Calculated properties

Y4Ag2Sb(211) surface in I-42d
functional: r2SCAN+rVV10
surface energy γ: 1.19 J/m2

CaRuAl2 in Cmcm
functional: r²SCAN
volume per atom: 20.0 Å³/atom

KMn2N2 in I4/mmm
functional: r²SCAN
calculated density: 3.88 g/cc
E_compound − E_competing phases: 32 meV/atom
cohesive energy (E_coh): 3.81 eV per atom
density of states at the Fermi level: 0.82 per eV per atom

Pb2HfO4 in Aea2
functional: HSE06
computed band gap: 3.24 eV

BaMgHfSe4 in Pnma
functional: r²SCAN
calculated density: 5.90 g/cc
cohesive energy (E_coh): 4.64 eV per atom

CaGe in Pnma
functional: r²SCAN
surface energy for the energetically favored orientation and termination: 0.71 J/m2

Ni8Ir18Au in Immm
functional: r²SCAN
modulus of rigidity (G): 163 GPa
E: 420 GPa

CsRbSn2I4Br2 in P21
functional: r2SCAN+rVV10
bulk modulus: 16 GPa

Ba3Nb2VO9 in P63mc
functional: r²SCAN
magnetic moment per atom: 0.00 μ_B/atom

CaNiAs2(111) surface in Cmcm, no spin
functional: r²SCAN
surface energy γ: 0.70 J/m2

CsAgTe(100) surface in P-1
functional: r2SCAN+rVV10
surface energy γ: 0.28 J/m2

Rb2Zr21O6N18 in P-62m
functional: r²SCAN
formation enthalpy: -2.19 eV per atom

rock-salt LaSb in Fm-3m
functional: r2SCAN+D4
magnetic moment per atom: 0.00 μ_B/atom

α-Bi2O3 in P21/c
functional: r2SCAN+rVV10
volume per atom: 17.5 Å³/atom
measured: volume = 16.51 Å³/atom (diffraction)

RbCuAu4(10-11) surface in P-6m2
functional: r²SCAN
surface energy γ: 0.70 J/m2

BaZn3(NH2)3ClF4 in P1
functional: derived from HSE06, and from the study of self-trapping (r2SCAN, with the carrier's self-interaction removed), with any spin-orbit correction
computed energy gap, corrected for any spin-orbit coupling, minus the depth of the self-trapped hole (STH) state measured from the VBM: 2.08 eV

AuTaNb2O8 in C2/c
functional: the study of doping limits (r2SCAN, against HSE06's band edges)
p-type pinning energy relative to the VBM: 0.32 eV
n-type Fermi-level pinning position below the conduction band edge: 1.98 eV

Ir2TaMo3N3 in P63mc
functional: r²SCAN
formation enthalpy: -0.49 eV per atom

enargite-type Cu3PS4, copper monovacancy
functional: a hydrogen-like model (on r2SCAN+rVV10's band mass)
remark: a hydrogen-like estimate
energy of the defect's acceptor level (E_VBM = 0): 0.11 eV
depth of the deepest CTL from the closest band edge: 0.11 eV

Cu3TaSe2S2 in F-43m, hafnium incorporated on the tantalum sublattice
functional: r2SCAN, against HSE06's band edges
depth of the deepest CTL from the closest band edge: 0.16 eV
dopant acceptor level above the VBM: 0.16 eV

Ni5Al4Sb2 in P-3m1, (0001) surface, slab: large
functional: r²SCAN
chlorine adsorption energy calculated with the r²SCAN functional: 0.23 eV

Co3Ru in P-6m2, (0001) surface
functional: r²SCAN
remark: on the Co side of (0001), next to Co
energy barrier for H2O dissociation from the molecularly adsorbed state (r²SCAN): 0.82 eV
E_a(H2O(g) dissociative adsorption, r2SCAN): 0.45 eV
E_ads(dissociated H2O, adjacent fragments, r2SCAN): -1.18 eV
H2O dissociation TS energy (r2SCAN): 0.45 eV

K3H(CO3) in R-3c
functional: r2SCAN+rVV10
volume per atom: 16.1 Å³/atom

CoGe in P6/mmm
functional: r²SCAN
modulus of rigidity (G): 105 GPa
E: 264 GPa

MgTlAs in P21/m
functional: HSE06
computed lowest direct bandgap: 1.16 eV
computed E_g (with SOC): 0.60 eV

CdBe3Se4 in P21, (101) surface
functional: r2SCAN+rVV10
surface energy γ: 0.57 J/m2

MnAlAs2 in P3m1
functional: r²SCAN
volume per atom: 20.9 Å³/atom

LiCa7Mg16F48 in P1
functional: r²SCAN
bulk modulus: 61 GPa

LiB6C in Amm2
functional: r²SCAN
calculated density: 2.34 g/cc
E_compound − E_competing phases: -35 meV/atom
cohesive energy (E_coh): 6.07 eV per atom

Hf6Sb2N in P21212
functional: r²SCAN
formation enthalpy: -0.67 eV per atom

Sc2TcSi2 in P4/mbm
functional: r²SCAN
modulus of rigidity (G): 91 GPa
E: 224 GPa

Fe4RhPt4B in P1
functional: r²SCAN
computed band gap: 0.00 eV